First-principles data

At the hybrid DFT (HSE06) level, Cs1 I6 La1 Na2 (R3) shows a computed band gap Eg of 4.46 eV.
According to hybrid DFT (HSE06), CsAgO2 (C2/c) (on the lattice of RbAgO2) has a computed band gap Eg of 2.83 eV.
According to hybrid DFT (HSE06), PbTiS3 (P4mm) has a computed band gap Eg of 1.15 eV.
According to hybrid DFT (HSE06), scheelite CaWO4 has a computed band gap Eg of 5.83 eV.
According to hybrid DFT (HSE06), Ru4 V3 Zr1 (Im-3m) has a computed band gap Eg of 0.00 eV.
At the TM level, Ca1 N1 O1 Y1 (P4/mmm) shows a computed band gap Eg of 0.77 eV.
According to hybrid DFT (HSE06), Mg1 Pd2 Zr1 (I4/mmm) has a computed band gap Eg of 0.00 eV.
At the DD-RSH-CAM level, Br3 Cl2 I1 Rb6 (C2) shows a computed band gap Eg of 7.29 eV.
At the hybrid DFT (HSE06) level, As1 Ga1 Na1 (C2/m) (at a pressure of 3 GPa) shows a computed band gap Eg of 0.85 eV.
According to hybrid DFT (HSE06), Mg3 S5 Se2 Zn4 (R3m) has a computed band gap Eg of 3.00 eV.
At the r²SCAN-L level, In1 Ni3 (Pm-3m) (+2% strain applied along the [110] axis) shows a computed band gap Eg of 0.00 eV. In experiments on unstrained In1 Ni3 (P63/mmc), the band gap is 0 eV (a metal, no gap).
At the hybrid DFT (HSE06) level, LaN (F-43m) shows a computed band gap Eg of 2.18 eV.
At the HISS level, MnFeB2 (Amm2) (+3% biaxial strain in the (001) plane) shows a computed band gap Eg of 0.00 eV.
At the optB88-vdW level, Hg1 Mg2 Te6 Zn3 (P3m1) shows a computed band gap Eg of 0.48 eV.
According to HLE17, Al1 B1 Cu2 S4 (I-4) (+1.6% (001) biaxial strain) has a computed band gap Eg of 3.05 eV.
According to DFT (LDA), Ge1 Pb1 S1 Te1 (Cm) has a computed band gap Eg of 0.24 eV.
According to MS1, In1 O1 Sc1 Se2 (P4/nmm) has a computed band gap Eg of 0.00 eV.
According to optB88-vdW, ordered SrTe0.25Se0.75 (R-3m) has a computed band gap Eg of 2.02 eV.
At the hybrid DFT (HSE06) level, Cr4 Hf1 Nb1 (F-43m) (+3% (110) biaxial strain) shows a computed band gap Eg of 0.00 eV.
According to r²SCAN+D3(BJ)-ATM, Al1 Hf1 O6 Ta1 (P42nm) (cell parameters taken from ScHfTaO6) has a computed band gap Eg of 3.32 eV.
According to hybrid DFT (HSE06), Mo1 Nb4 Ta1 (Cmmm) (+1% strain applied along the [100] axis) has a computed band gap Eg of 0.00 eV.
According to DFT (r2SCAN), Hf1 S6 V3 (R-3) has a computed band gap Eg of 0.75 eV.
At the hybrid DFT (HSE06) level, Al1 Cu1 (P6/mmm) shows a computed band gap Eg of 0.00 eV. When Al1 Cu1 (C2/m) is measured, the band gap is 0 eV (metallic, no gap).
According to HISS, Cd2 S4 Te1 Zn3 (R3m) has a computed band gap Eg of 0.77 eV.
At the vdW-DF3-opt2 level, Al2 As2 Ga1 P1 (Immm) shows a computed band gap Eg of 0.00 eV.
According to DFT (LDA), rock-salt SrO (Fm-3m) (+1% uniaxial strain along [110], other dimensions held) has a computed band gap Eg of 3.05 eV. In experiments on unstrained SrO (Fm-3m), the band gap is 5.8 eV.
According to PBEsol+SOC, Au7Ge (Fm-3m) has a computed band gap Eg of 0.00 eV.
At the DFT (LDA) level, Ba4P2O (Cmce) (+1% biaxial strain in the (001) plane) shows a computed band gap Eg of 0.85 eV.
At the hybrid DFT (HSE06) level, ZnTe (F-43m) (+1.5% uniaxial strain along [111], other dimensions held) shows a computed band gap Eg of 2.13 eV. Experiment gives unstrained ZnTe (zinc blende, F-43m) a band gap of 2.25 eV.
According to DFT (LDA), C11b Cr2Al (+2% strain applied along the [100] axis) has a computed band gap Eg of 0.00 eV.
At the TASK level, Ni1 Ru2 Y3 (P4/mmm) shows a computed band gap Eg of 0.00 eV.
According to MS0, Nb1 Ru3 Si2 (P4/mmm) has a computed band gap Eg of 0.00 eV.